We ran rVV10 on cupric fluoride (CuF2) (space group Cmce) (remark: not the ground state) and found that its net spin moment is 0.33 μ_B/atom.

We ran GW (G₀W₀@r²SCAN) on Ba3ZrTi2O9 (space group Amm2) and found that its calculated bandgap energy is 3.62 eV.

When Na2AuCoO4 (space group Pm) (+1% biaxial strain in the (100) plane) is calculated with DFT-PBEsol, the maximum local spin moment is 1.495 μB, the strain energy is 0.583 meV per atom and the average in-plane stress (tensile positive) is 0.922 GPa.

We ran r²SCAN+D3(BJ) on magnesium metastannate (MgSnO3) (space group P4mm) and found that its cell volume per atom is 13.5 Å3/atom.

We ran DFT-HSE06 on Zr2TiV6Mn3 (space group Immm) (+1% uniaxial strain along [001]) and found that its calculated bandgap energy is 0.00 eV.

When C17H10N5O8Se4 (space group P-1) (on the lattice of C17H10N5O8S4) is calculated with HSE06+D3(BJ), the calculated bandgap energy is 1.12 eV.

When WZ aluminum arsenide is calculated with PBEsol+D3, the cell volume per atom is 22.9 Å3/atom. When AlAs (F-43m) is measured, the volume is 22.67 Å³/atom (diffraction).

When CoPSiO (space group Pmc2_1) is calculated with vdW-DF2, the net spin moment is 0.34 μ_B/atom.